DFT results

tetragonal ordered Ag<sub>2</sub>Te<sub>0.5</sub>S<sub>2.5</sub> (#87) / HSE06 hybrid DFT / density of states within about 0.2 eV of the Fermi energy 0.390 states/eV per atom
TiPd3Au2 (Cmmm) / BEEF-vdW / density of states within about 0.2 eV of the Fermi energy 0.487 states/eV per atom
Cu5Ge (C2/m) / MS0 / density of states within about 0.2 eV of the Fermi energy 0.294 states/eV per atom
tetragonal Co<sub>2</sub>N (dicobalt nitride) (#136) / DFT (PBEsol) / density of states within about 0.2 eV of the Fermi energy 0.882 states/eV per atom
AlB2-type chromium diboride / DFT (PBEsol) / density of states within about 0.2 eV of the Fermi energy 0.850 states/eV per atom / Fermi-surface average of v<sub>F</sub> 2.663 10⁵ m/s / near-E<sub>F</sub> spin polarization 57.52 % / maximum site-projected spin moment 0.630 μ_B; vs observed: ordered moment = 0.5 μB (hexagonal C32 (AlB2-type), single crystal, for Cr, neutron scattering)
GdCr$_2$Ge$_2$ (I4/mmm) / rMS-RPBEl / density of states within about 0.2 eV of the Fermi energy 0.423 states/eV per atom / near-E<sub>F</sub> spin polarization -15.71 % / maximum site-projected spin moment 6.889 μ_B
TiPdNiGa (F-43m) / rSCAN / density of states within about 0.2 eV of the Fermi energy 0.793 states/eV per atom / Fermi-surface average of v<sub>F</sub> 3.033 10⁵ m/s
orthorhombic Co<sub>4</sub>Ir<sub>2</sub>MoNb (#38) / AM05 / density of states within about 0.2 eV of the Fermi energy 0.826 states/eV per atom / near-E<sub>F</sub> spin polarization 6.45 % / maximum site-projected spin moment 0.411 μ_B
Au8Al (C2/m) / r2SCAN meta-GGA (remark: doubtful) / density of states within about 0.2 eV of the Fermi energy 0.297 states/eV per atom
MgTaAu6 (P4/mmm), -1.2% biaxial strain in the (100) plane / DFT (PBEsol) / density of states within about 0.2 eV of the Fermi energy 0.654 states/eV per atom / E(ε) − E(0) 0.564 meV atom⁻¹ / average in-plane normal stress (+ tensile, − compressive) -0.610 GPa
cubic Co<sub>4</sub>IrTa (#216), +1.5% biaxial strain parallel to (001) / r2SCAN meta-GGA / density of states within about 0.2 eV of the Fermi energy 0.857 states/eV per atom / near-E<sub>F</sub> spin polarization -55.16 % / maximum site-projected spin moment 1.944 μ_B
trigonal S<sub>2</sub>Se<sub>4</sub>TaTi<sub>2</sub> (#156) / r2SCAN+D3(BJ) / density of states within about 0.2 eV of the Fermi energy 0.328 states/eV per atom
trigonal AsCuPZr<sub>2</sub> (#156), under 10 GPa pressure / DFT (PBEsol) / density of states within about 0.2 eV of the Fermi energy 0.474 states/eV per atom
Pd4Ag2ZnCd (P4/mmm) / r2SCAN meta-GGA / density of states within about 0.2 eV of the Fermi energy 0.239 states/eV per atom / G<sub>VRH</sub> 34.13 GPa / Young's modulus E in the Hill approximation 94.56 GPa / C<sub>11</sub> 191.4 GPa / C<sub>12</sub> 85.79 GPa / C<sub>13</sub> 134.2 GPa
tetragonal Ir<sub>2</sub>RuZr (#123) / DFT-LDA / density of states within about 0.2 eV of the Fermi energy 1.067 states/eV per atom / Fermi-surface average of v<sub>F</sub> 4.251 10⁵ m/s
Fe2Co5Ni (I4/mmm), -3% uniaxial strain along [001] / DFT-LDA / density of states within about 0.2 eV of the Fermi energy 1.325 states/eV per atom / near-E<sub>F</sub> spin polarization -15.59 % / maximum site-projected spin moment 2.300 μ_B / MCA energy (positive for easy-axis anisotropy) -0.040 meV atom⁻¹ / magnetocrystalline anisotropy energy per unit volume (positive values favor an easy axis) -0.628 MJ/m³ / orbital moment m<sub>orb</sub> of the most strongly magnetic element 0.049 μ_B
NbC (P-6m2), +0.8% uniaxial strain along [0001] / SCAN / density of states within about 0.2 eV of the Fermi energy 0.804 states/eV per atom / Fermi-surface average of v<sub>F</sub> 3.695 10⁵ m/s
orthorhombic Hf<sub>3</sub>OZn (#63), in the unit cell of Hf<sub>3</sub>NiO / HSE06 hybrid DFT / density of states within about 0.2 eV of the Fermi energy 0.364 states/eV per atom
monoclinic AgAuBr<sub>5</sub> (#12), +1.6% biaxial strain parallel to (100) / rev-vdW-DF2 / density of states within about 0.2 eV of the Fermi energy 0.488 states/eV per atom / E(ε) − E(0) 2.324 meV atom⁻¹ / average in-plane normal stress (+ tensile, − compressive) 0.741 GPa
tetragonal FePt<sub>3</sub>Si<sub>4</sub>Y<sub>2</sub> (#115) / DFT-LDA / density of states within about 0.2 eV of the Fermi energy 0.438 states/eV per atom
Y3CoZn2Al3 (P-62m) / DFT (PBEsol) / density of states within about 0.2 eV of the Fermi energy 1.004 states/eV per atom
hexagonal Cu<sub>3</sub>Ge (copper germanide) (#194) / DFT (PBEsol) / density of states within about 0.2 eV of the Fermi energy 0.261 states/eV per atom
tetragonal IrNi<sub>3</sub>Si<sub>4</sub>Zr<sub>2</sub> (#115), biaxially strained by +1% in the (001) plane, cell otherwise fixed / TPSS / density of states within about 0.2 eV of the Fermi energy 0.410 states/eV per atom
PdAuAl2 (P-3m1) / HSE06 hybrid DFT / density of states within about 0.2 eV of the Fermi energy 0.355 states/eV per atom / Fermi-surface average of v<sub>F</sub> 10.94 10⁵ m/s